DFT results

intermetallic Hf$_2$Cu$_3$Ga (R$\bar{3}$m) by r²SCAN -> crystallographic density D$_x$ 11.28 g/cc, mean nearest-neighbor separation 2.665 Å, a 5.053 Å, lattice parameter c 12.33 Å, avg. NN distance at the Hf site (16 neighbors) 2.992 Å
intermetallic MgCdSc$_8$Zr$_2$ (I4/mmm), +0.8% (110) biaxial strain by r²SCAN -> density of states within about 0.4 eV of the Fermi energy 1.339 states/eV per atom, strain energy per atom 1.280 meV atom⁻¹, average in-plane stress (tensile positive) 1.020 GPa
strontium magnesium zinc silicide (SrMgZnSi$_2$) (I$\bar{4}$m2) by HSE06 -> density of states within about 0.2 eV of the Fermi energy 0.130 states/eV per atom, G$_{VRH}$ 45.70 GPa, VRH Young's modulus 109.6 GPa, C11 123.0 GPa, C12 25.91 GPa, C13 31.22 GPa
Sc2Zr2O7 (Fd-3m) by r²SCAN -> ΔE$_f$ -3.55 eV/atom
VTaCN (P31m) by PBEsol -> bulk modulus 287 GPa
scandium gold sulfide (ScAuS$_2$) (R3m) by MACE-MPA-0 (machine-learned potential) -> C44 16.73 GPa, ν$_H$ 0.392, longitudinal sound velocity v$_l$ (polycrystalline) 4.315 km/s, shear sound speed (polycrystalline) 1.820 km/s, Θ$_D$ (elastic) 221.6 K
intermetallic MgAu$_3$ (I4/mmm) by r²SCAN -> cell volume per atom 17.3 Å³ per atom; vs experiment: MgAu3 (Cmcm): volume 16.92 Å³/atom (diffraction)
NiCu2 (P-3m1) by PBEsol -> cell volume per atom 10.9 Å³ per atom
GeSiO4 (Cmmm), +3% shear strain between [001] and [100] by PBEsol0 -> calculated lowest direct bandgap 5.943 eV
cesium tin lead antimonide (Cs$_4$Sn$_3$PbSb$_4$) (P3m1), -2.4% biaxial strain in (10$\bar{1}$0), no Poisson relaxation by SevenNet-0 (machine-learned potential) -> strain energy per atom 3.680 meV atom⁻¹, average in-plane stress (tensile positive) -0.651 GPa
antiperovskite Gd$_3$AlC, -3.6% biaxial strain in (001), no Poisson relaxation by HSEsol -> calculated band gap 0.00 eV
CaInAlCl4F2 (C2) by HISS (remark: doubtful) -> hole eff. mass (directional harmonic avg.) 2.853 mₑ